Simulation summary

When IrCo2CuAl2 [P-4m2, no. 115] is calculated with MACE-MPA-0 (machine-learned potential) (remark: not the ground state), the average volume per atom is 15 Å³/atom.

We ran PET-OMAD-S (machine-learned potential) on Sn2GeSe3 [P-3m1, no. 164] and found that its average volume per atom is 25 Å³/atom.

When ordered Mg0.25Hg0.75Te [Pm, no. 6] is calculated with DFT (PBEsol), the average volume per atom is 34 Å³/atom.

When B2 W0.5Mo0.5 [Pm-3m, no. 221] (-1.5% uniaxial strain along [111]) is calculated with DFT (PBE), the average volume per atom is 16 Å³/atom.

When ordered Sn0.25Si0.75C [P3m1, no. 156] (+1.5% biaxial strain in the (0001) plane) is calculated with GFN1-xTB (tight binding), the average volume per atom is 12 Å³/atom.

We ran PET-OMat-S (machine-learned potential) on ZrTaSi2 [Pmmm, no. 47] and found that its average volume per atom is 17 Å³/atom.

When PbSn4S2Te3 [I4mm, no. 107] is calculated with DFT (r2SCAN), the average volume per atom is 31 Å³/atom.

When Bi5SbSe4Te5 [Cm, no. 8] (-1.2% biaxial strain in the (001) plane) is calculated with PBE+D3(BJ), the average volume per atom is 31 Å³/atom.

Experimentally, CdSiO3 (P21/c) has a volume of 12.62 Å³/atom (293 K, diffraction). We ran SevenNet-0 (machine-learned potential) on cadmium metasilicate [Imm2, no. 44] and found that its average volume per atom is 10 Å³/atom.

As measured, Sc2O3 (Ia-3) at ambient pressure has a volume of 11.92 Å³/atom (diffraction). We ran SevenNet-0 (machine-learned potential) on scandium oxide [R-3c, no. 167] (at 10 GPa) and found that its average volume per atom is 11 Å³/atom.

When ZrSiC2 [P6_3mc, no. 186] is calculated with PET-MAD-S 1.6 (machine-learned potential), the average volume per atom is 13 Å³/atom.

We ran PET-MAD-S 1.6 (machine-learned potential) on SnSi5C6 [Pm] (-1.5% biaxial strain in the (001) plane) and found that its average volume per atom is 11 Å³/atom.

When NiAl6 [R-3m] (-1.2% biaxial strain in the (0001) plane) is calculated with EAM (force field), the average volume per atom is 15 Å³/atom.

When TaNb4N5 [Cm] (-3% biaxial strain in the (001) plane) is calculated with DFT (PBEsol), the average volume per atom is 10 Å³/atom.

Measurements on HfO2 (P21/c) find a volume of 11.53 Å³/atom (diffraction). When rutile hafnium oxide [P4_2/mnm, no. 136] is calculated with DFT-LDA, the average volume per atom is 12 Å³/atom.

We ran DFT (PBE) on LaSnAlTiO6 [F-43m] (+1% uniaxial strain along [111]) and found that its average volume per atom is 12 Å³/atom.